KAgCr2O7 (Pnma): theory against experiment

### Volume
| source | value | notes |
|---|---|---|
| r2SCAN | 14.95 Å³/atom | calculated |
| expt. | 15.38 Å³/atom | diffraction |